| crystal | symmetry | functional | remark | volume [Å^3/atom] | experimental value |
|---|---|---|---|---|---|
| Nb2IrPd | P4/mmm | r²SCAN+rVV10 | - | 16 | - |
| hexagonal perovskite Ba5Ta4O15 | - | SevenNet-l3i5 (machine-learned potential) | - | 15 | volume 14.29 Å³/atom (298 K, diffraction) |
| cubic SrSnO3 | - | r2SCAN | - | 13 | SrSnO3 (Pnma): volume 13.13 Å³/atom (diffraction) |
| SbS2 | C2/m | r²SCAN+D3(BJ) | - | 24 | - |
| La2S3 | C2/m, monoclinic | HSE06 | - | 32 | La2S3 (Pnma): volume 25.78 Å³/atom (diffraction) |
| ordered PbSe0.625S0.125Te0.25 | F222, orthorhombic | PBEsol | - | 29 | - |
| KLiS | P4/nmm, tetragonal | PET-OMAD-S (machine-learned potential) | - | 21 | - |
| Ni7PtSn8 | P-3m1, trigonal | PET-OMat-S (machine-learned potential) | - | 18 | - |
| ordered In0.5Ga0.5As | Cmmm, orthorhombic | LDA | - | 26 | - |
| Ba2MgAgAl4 | C2/m | BEEF-vdW | - | 29 | - |
| Cu2HfP2 | P-3m1, trigonal | r2SCAN | - | 15 | - |
| FeIr2Pd | R-3m | PBEsol | - | 13 | - |
| Fe5Co4Ni | P4/m, tetragonal | PBEsol | - | 11 | - |
| ordered Cu2Mo1.5W0.5O7 | P1, triclinic | PET-MAD-S 1.6 (machine-learned potential) | - | 12 | - |
| Cs3RbCd2Pb2 | Pm | PBEsol | - | 44 | - |
| MnTiVS4 | Cm, monoclinic | r2SCAN | doubtful | 18 | - |
| MgYRh2Si2 | C2/m, monoclinic | PBEsol | - | 16 | - |
| Cu2O | Pn-3m, cubic | PBEsol | - | 13 | volume 12.96 Å³/atom (diffraction) |
| Ti2IrCo2NiAl2 | P-4m2, tetragonal | N12 | - | 13 | - |
| Ba2SrNb2O8 | R-3m | r2SCAN | - | 17 | - |
| CaTeMoO6 | P-421m, tetragonal | r²SCAN+rVV10 | - | 14 | - |
| Nb3Mo2Co | P4/mmm, tetragonal | r2SCAN | - | 16 | - |
| ZnSiO3 | R3c, rhombohedral | r2SCAN | - | 8 | ZnSiO3 (C2/c): volume 11.05 Å³/atom (diffraction) |
| Fe5Ir | P4/mmm, tetragonal | r²SCAN+rVV10 | - | 12 | - |